Formula  Symmetry  System  Functional  Remark  Result  lab value
CaIn2O4  I4/mmm, tetragonal  -  DSH  -  calculated Eg (direct) 3.025 eV  CaIn2O4 (orthorhombic, Pnma): band gap 3.88 eV (powder, diffuse reflectance)
HfO8Si2Ti  I-4m2, tetragonal  at the lattice parameters of HfSnSi2O8  HSE06 hybrid DFT  -  calculated Eg (direct) 4.111 eV  -
Al2F3  C2/m  on the lattice of In2F3  HSE06 hybrid DFT  -  calculated Eg (direct) 1.690 eV; median optical transition energy 2.022 eV  -
GaInO3  R3m, rhombohedral  -  DFT (PBEsol)  -  calculated Eg (direct) 0.733 eV  GaInO3 (β-Ga2O3 type, C2/m): band gap 3.3 eV (approximate)
AlGaH2Sn2Sr2  P3m1, trigonal  -  DSH  -  calculated Eg (direct) 1.323 eV  -
Br2Cl4Rb2Te  I4/mmm, tetragonal  -  HSE06 hybrid DFT  -  calculated Eg (direct) 3.327 eV  -
B3InN2P2  -  two-dimensional crystal  GW (G0W0 from r2SCAN)  -  calculated Eg (direct) 3.007 eV  -
Cs2F4HfI2  I4/mmm, tetragonal  -  DD-RSH-CAM  -  calculated Eg (direct) 7.573 eV  -
BeMg3S2Se2  R3m  -2.25% biaxial strain in the (10-10) plane, other dimensions held  r2SCAN meta-GGA  -  calculated Eg (direct) 3.316 eV  -
CsI6Ta  C2/m, monoclinic  -  DFT-LDA  -  calculated Eg (direct) 1.036 eV  -
Ca2O4Sn  Pbam, orthorhombic  (100) plane strained biaxially by +2%  HSE06 hybrid DFT  -  calculated Eg (direct) 4.370 eV; strain-induced change in total energy 8.180 meV atom⁻¹; mean in-plane stress σ∥ (positive = tensile) 5.107 GPa  unstrained Ca2O4Sn (Pbam): band gap 5.05 eV
CSe2  R-3c, rhombohedral  -  HSE06+D3(BJ)  -  calculated Eg (direct) 3.025 eV  -
ZnSnP14  Pnma  -  HSE06 hybrid DFT  -  calculated Eg (direct) 1.903 eV  band gap 1.6 eV
AlNbO6Sr2  Fm-3m, cubic  (111) plane strained biaxially by +1.5%  HSE06 hybrid DFT  -  calculated Eg (direct) 4.468 eV; strain-induced change in total energy 6.445 meV atom⁻¹; mean in-plane stress σ∥ (positive = tensile) 5.746 GPa  -
GeMgO3  R3, rhombohedral  (0001) plane strained biaxially by -1.2%  HSE06 hybrid DFT  -  calculated Eg (direct) 4.846 eV; strain-induced change in total energy 4.275 meV atom⁻¹; mean in-plane stress σ∥ (positive = tensile) -5.717 GPa  unstrained GeMgO3 (Pbca): optical gap 5.68 eV (polycrystal, 295 K, diffuse reflectance)
Ba2LaAcO4Br2  Amm2  on the lattice of Ba2LaAcO4I2  B3LYP  -  calculated Eg (direct) 4.691 eV; median optical transition energy 9.617 eV  -
In2RbSe4Tl  P-6m2, hexagonal  -  DFT (PBEsol)  -  calculated Eg (direct) 0.942 eV  -
CaCr2O5  P2_1/m, monoclinic  at the lattice parameters of SrCr2O5  HSE06 hybrid DFT  doubtful  calculated Eg (direct) 2.299 eV  -
C18H10S4  P-1, triclinic  under 8 GPa  evGW0@r2SCAN  -  calculated Eg (direct) 1.456 eV  -
CsKSe  P4/nmm  -  AM05  -  calculated Eg (direct) 2.057 eV  -
C7H5Br2NO2  P-1, triclinic  [010] axis strained uniaxially by -1%  HSE06+D3(BJ)  -  calculated Eg (direct) 3.765 eV; hole effective mass (harmonic mean over directions) 2.552 m0  -
CdGaSbSe  R3m, rhombohedral  -  HSE06 hybrid DFT  -  calculated Eg (direct) 0.909 eV  -
rhombohedral AlBiO3  R3c, rhombohedral  (11-20) plane strained biaxially by -0.5%  DD-r2SCANH  -  calculated Eg (direct) 4.756 eV  -
Al6As7B  R3m, rhombohedral  (0001) plane strained biaxially by +0.75%  r2SCAN meta-GGA  -  calculated Eg (direct) 0.561 eV  -
Ag2RaS4Si  I222, orthorhombic  -  HSE06 hybrid DFT  -  calculated Eg (direct) 2.715 eV; hole effective mass (harmonic mean over directions) 0.507 m0  -
C14H4Cl6N4  P-1  -  PBEsol+D3  -  calculated Eg (direct) 1.798 eV  -
palmierite-type O8Sr3V2  -  -  B1WC  -  calculated Eg (direct) 5.385 eV  band gap 3.75 eV (powder, UV-vis diffuse reflectance)
Hf2ZrSn2Se10  P-3m1  -  TASK  -  calculated Eg (direct) 1.742 eV  -
Ag2NbO6Ta  R3, rhombohedral  -  r2SCAN meta-GGA  -  calculated Eg (direct) 2.392 eV  -
BrI3InSc  P1, triclinic  at the lattice parameters of AuScBrI3  optB88-vdW  -  calculated Eg (direct) 1.343 eV  -
AlLaO5Ti  C2/c, monoclinic  +3% biaxial (001) strain at constant perpendicular cell length  HSE06 hybrid DFT  -  calculated Eg (direct) 5.412 eV; hole effective mass (harmonic mean over directions) 3.697 m0; strain-induced change in total energy 20.14 meV atom⁻¹; mean in-plane stress σ∥ (positive = tensile) 8.461 GPa  -
C5H7N11O6  P-1, triclinic  under 3 GPa  HSE06+D3(BJ)  doubtful: the cell isn't fully relaxed  calculated Eg (direct) 3.024 eV  -